Computed values

## ScNi2Ga7 (I4/mmm), fixed ScPt2Ga7 cell
vdW-DF3-opt1 results
density of states within about 0.2 eV of the Fermi level: 0.313 states/eV per atom

## SrCaP4 (C2)
DFT (r2SCAN) results
remark: doubtful: the k-mesh, or the interpolation on it, may be too coarse
density of states within about 0.2 eV of the Fermi level: 0.235 states/eV per atom

## Pd3Ni3GeSi5 (P4mm)
PET-OMat-S (machine-learned potential) results
formation energy: -0.41 eV per atom

## ZrFeGa5 (P4/mmm)
SOGGA results
formation energy: -0.46 eV per atom

## Sc3Au2Al4 (C2/m)
SevenNet-0 (machine-learned potential) results
formation energy: -0.65 eV per atom

## W6Ni7 (R-3m)
DFT-PBEsol results
calculated band gap: 0.00 eV

## CrC (I41/amd)
DFT-PBEsol results
remark: doubtful: the cell's symmetry or starting geometry may have kept it from a lower structure
density: 6.877 g/cm³
mean distance to the nearest neighbour: 1.946 Å
lattice constant a: 2.932 Å
lattice constant c: 14.38 Å
mean distance from the C site to its 2 nearest neighbours: 1.849 Å

## PtCu6Ge (P-6m2)
DFT-PBEsol results
formation energy: -0.09 eV per atom

## Mn3Ga (P63/mmc)
PBEsol+SOC results
density of states within about 0.2 eV of the Fermi level: 1.504 states/eV per atom
largest spin moment on one atom: 1.038 μB
largest orbital moment on one atom, in size: 0.001 μB
expt.: Mn3Ga (I4/mmm): ordered moment 3 μB (powder, for Mn, neutron diffraction)

## C4F6 (R-3m), at 1.5 GPa
r²SCANh results
calculated band gap: 7.29 eV

## K2ZrTaN6 (Fm-3m)
RPA@r²SCAN results
formation energy: 0.24 eV per atom

## Si2CGe (Pmc21)
HSE12s results
calculated band gap: 0.00 eV

## CaSr3Pd (I4mm)
r²SCAN+SOC results
formation energy: -0.29 eV per atom

## orthorhombic tungsten phosphide, sheared by +5.4% between the [001] and [100] axes
LAK results
calculated band gap: 0.00 eV
expt.: unstrained WP (Pnma): band gap 0 eV (a metal, no gap)

## SrCu (R-3m)
hybrid DFT (HSE06) results
calculated band gap: 0.00 eV

## ordered Mn8Sn0.5Ge0.5 (C2/m), uniaxial [010] strain of +3.6%
DFT (r2SCAN) results
calculated band gap: 0.00 eV

## LiBa2AgP2 (P-6m2)
DFT-PBEsol results
elastic constant C13: 29.14 GPa
elastic constant C33: 74.59 GPa
elastic constant C44: 33.01 GPa
Poisson's ratio (Hill average): 0.225
longitudinal speed of sound in a polycrystal: 4.398 km/s
transverse speed of sound in a polycrystal: 2.620 km/s

## ZrTa2Fe3 (P4/mmm), (001) biaxial strain, ε = +1.2%
rev-vdW-DF2+SOC results
net magnetic moment: 0.32 μB per atom

## PbMn2Cl6 (P-31m), uniaxial [0001] strain of +2%
DFT (LDA) results
net magnetic moment: 1.11 μB per atom

## GeI3 (R-3)
HSE06+D3 results
volume: 46.6 Å³ per atom

## Li5HCl4 (I4/mmm)
DFT (r2SCAN) results
mean electron effective mass: 0.93 electron masses

## Mn2CoIn (F-43m)
WC results
remark: doubtful
orbital moment of the most magnetic element: 0.020 μB

## Ba2CoCrO5 (Ima2)
PBE+U results
formation energy: -2.36 eV per atom

## Sc2ZrIn (P4/mmm)
hybrid DFT (HSE06) results
calculated band gap: 0.00 eV

## C48H20I4 (P-1)
HSE06+D3(BJ) results
remark: doubtful
mean electron effective mass: 2.53 electron masses

## HgZn4S2Te3 (R3m), +1% biaxial strain in the (0001) plane, other dimensions held
PET-OMAD-S (machine-learned potential) results
energy relative to the unstrained cell: 1.693 meV/atom
mean in-plane stress, positive in tension: 1.069 GPa

## C8H18N2S4 (C2/m)
rVV10 results
hole mass (harmonic mean over directions): 2.834 m_e

## wurtzite beryllia (P63mc)
PBEsol+D3(BJ) results
calculated smallest direct gap: 7.439 eV
expt.: band gap 10.6 eV

## YRu2NiGa4 (R-3m)
SevenNet-l3i5 (machine-learned potential) results
lowest optical phonon at the zone centre (negative if imaginary): 77.61 cm⁻¹

## PdNi2InSb (P3m1)
BEEF-vdW results
volume: 17.2 Å³ per atom

## CuInSbSe4 (Imma), fixed CuInSbS4 cell
hybrid DFT (HSE06) results
density of states within about 0.4 eV of the Fermi level: 0.195 states/eV per atom

## BaAlInPo4 (P422)
DFT (LDA) results
mean electron effective mass: 0.12 electron masses